First-principles data

* Cr in Pm-3n: DFT (r2SCAN) lattice parameter a 4.509 Å; vs experiment: a = 4.588 Å (Cr3Si type)
* Hf5Ru4Ni in P4/mmm: DFT (r2SCAN) lattice parameter a 3.223 Å, c 16.02 Å, crystallographic density D$_x$ 13.52 g/cc, average nearest-neighbor distance 2.781 Å, separation of the closest pair of atoms 2.753 Å
* barium iridium copper oxide (Ba$_2$IrCuO$_6$) in Fm$\bar{3}$m, Cu-site Ag, 1 in 4: DFT (r2SCAN) lattice parameter a 8.133 Å, mean distance between the dopant and its 6 nearest neighbours 2.166 Å, relative change in volume per atom 2.499 %
* intermetallic Ca$_2$RhAl$_3$ in R$\bar{3}$m: DFT (r2SCAN) lattice parameter a 5.508 Å, c 13.41 Å
* Bi1 Br6 Cs1 Ge1 in P312, Br-site Se, 1 in 18: DFT-PBEsol lattice parameter a 7.222 Å, c 7.997 Å, mean distance between the dopant and its 2 nearest neighbours 2.562 Å, relative change in volume per atom -1.336 %
* silver copper oxide (Ag$_2$Cu$_2$O$_3$) in Fddd, O-site As (next to 4 Cu), 1 in 12: DFT-PBEsol lattice parameter a 8.426 Å, length of lattice vector b 8.436 Å, c 10.71 Å, mean distance between the dopant and its 4 nearest neighbours 2.258 Å, relative change in volume per atom 4.504 %
* Cd3 S1 Te2 in P1, Te-site P (site 1 of 4), 1 in 8: DFT (r2SCAN) lattice parameter a 4.415 Å, length of lattice vector b 7.720 Å, c 11.64 Å, mean distance between the dopant and its 4 nearest neighbours 2.511 Å, relative change in volume per atom -3.028 %
* Cu6 Ge1 Se8 Ti1 in I$\bar{4}$m2: DFT-PBEsol lattice parameter a 7.776 Å, c 11.00 Å
* copper(I) tetracyanoborate in P$\bar{4}$3m, N-site As, 1 in 16: DFT (r2SCAN) lattice parameter a 5.450 Å, avg. dopant–NN distance 1.641 Å, relative change in volume per atom 3.594 %
* Ti5Co3Al2 in P4/mmm: DFT (r2SCAN) lattice parameter a 2.975 Å, c 16.36 Å, crystallographic density D$_x$ 5.389 g/cc, average nearest-neighbor distance 2.645 Å, separation of the closest pair of atoms 2.572 Å
* benitoite-type BaSi$_4$O$_9$, Si-site Re (4-fold site), 1 in 8: hybrid DFT (HSE06) lattice parameter a 6.479 Å, c 9.532 Å, mean distance between the dopant and its 4 nearest neighbours 1.915 Å, relative change in volume per atom 2.722 %
* intermetallic YCu$_4$Ga$_2$ in I4/mmm: DFT (r2SCAN) lattice parameter a 6.377 Å, c 5.044 Å, crystallographic density D$_x$ 7.813 g/cc, average nearest-neighbor distance 2.500 Å, mean Ga–neighbor distance (10 nearest neighbors) 2.617 Å
* CsCl-type rhodium aluminide, Al-site Ti, 1 in 16: DFT (r2SCAN) lattice parameter a 2.986 Å, mean distance between the dopant and its 8 nearest neighbours 2.594 Å, relative change in volume per atom 0.833 %
* chalcopyrite magnesium germanium phosphide, Ge-site Mn, 1 in 8: DFT (r2SCAN) lattice parameter a 5.771 Å, c 10.57 Å, mean distance between the dopant and its 4 nearest neighbours 2.300 Å, relative change in volume per atom -0.279 %
* ordered NiSe$_{0.5}$S$_{1.5}$, ultrathin sheet: DFT (r2SCAN) lattice parameter a 6.706 Å, height difference Δz between the highest and lowest atoms 2.721 Å
* tungsten trioxide in Pbcm, W-site Mo, 1 in 8: DFT (r2SCAN) lattice parameter a 3.916 Å, length of lattice vector b 7.681 Å, c 7.436 Å, mean distance between the dopant and its 6 nearest neighbours 1.929 Å, relative change in volume per atom 0.190 %
* uranium osmium silicide (UOs$_2$Si$_2$) in Fmmm: DFT-PBEsol lattice parameter a 5.809 Å, length of lattice vector b 5.822 Å, c 9.527 Å
* intermetallic Zr$_3$Ru$_2$Sn$_3$ in P$\bar{6}$2m: DFT (r2SCAN) lattice parameter a 7.489 Å, c 3.314 Å, crystallographic density D$_x$ 8.583 g/cc, average nearest-neighbor distance 2.830 Å, mean Ru–neighbor distance (9 nearest neighbors) 2.829 Å
* Sr₈AuN₄ in R3̄m, #166: DFT (r2SCAN) lattice parameter a 7.718 Å, c 21.64 Å
* Ba2GeTe2F2 in P-4m2, S substituting for Te, 1 in 8: DFT (r2SCAN) lattice parameter a 4.456 Å, c 10.08 Å, mean distance between the dopant and its 2 nearest neighbours 3.072 Å, relative change in volume per atom -2.685 %
* strontium indium tin oxide (SrIn$_2$SnO$_6$) in R3: DFT (r2SCAN) lattice parameter a 5.619 Å, c 14.91 Å
* Al3 B2 P5 in R3m, Al-site Ga (site 2 of 3), 1 in 9: DFT (r2SCAN) lattice parameter a 3.602 Å, c 45.17 Å, mean distance between the dopant and its 4 nearest neighbours 2.299 Å, relative change in volume per atom -0.162 %
* strontium magnesium copper arsenide (Sr$_2$MgCu$_3$As$_4$) in C222: DFT (r2SCAN) lattice parameter a 6.127 Å, length of lattice vector b 6.159 Å, c 10.41 Å
* Cu1 Ga1 Mg3 Pd1 Y3 in P$\bar{6}$, Cu-site Cd, 16.7% Cd: DFT (r2SCAN) lattice parameter a 7.539 Å, c 4.039 Å, mean distance between the dopant and its 6 nearest neighbours 2.828 Å, relative change in volume per atom 1.024 %
* intermetallic TiPtCu$_4$ in F$\bar{4}$3m: DFT (r2SCAN) lattice parameter a 6.721 Å
* lanthanum vanadium rhodium arsenide (La$_2$VRh$_3$As$_4$) in C222: DFT (r2SCAN) lattice parameter a 6.161 Å, length of lattice vector b 6.164 Å, c 9.980 Å
* intermetallic ScPdSn in P$\bar{6}$2c: DFT (r2SCAN) lattice parameter a 7.462 Å, c 7.256 Å; vs experiment: a = 7.475 Å (X-ray diffraction)
* intermetallic AuCu$_3$Sn$_4$ in P$\bar{3}$m1: DFT (r2SCAN) lattice parameter a 4.194 Å, c 20.61 Å
* gersdorffite-P213 (nickel arsenic sulfide): DFT (r2SCAN) lattice parameter a 5.674 Å; vs experiment: a = 5.69 Å (F0_1 (cobaltite/ullmannite group, listed as F1))
* α-NbPd$_3$: DFT (r2SCAN) lattice parameter a 3.901 Å, c 8.026 Å; vs experiment: a = 3.87, c = 7.96 Å (diffraction)
* B2 CoGa in Pm-3m, Ni substituting for Ga, 1 in 16: DFT (r2SCAN) lattice parameter a 2.838 Å, mean distance between the dopant and its 8 nearest neighbours 2.474 Å, relative change in volume per atom -0.681 %
* ordered Sn$_{0.3}$Ge$_{0.6}$Si$_{0.1}$ in Cm, Ge-site Sb (site 2 of 6), 1 in 18: DFT (r2SCAN) lattice parameter a 13.94 Å, length of lattice vector b 4.250 Å, c 10.31 Å, mean distance between the dopant and its 4 nearest neighbours 2.675 Å, relative change in volume per atom 2.470 %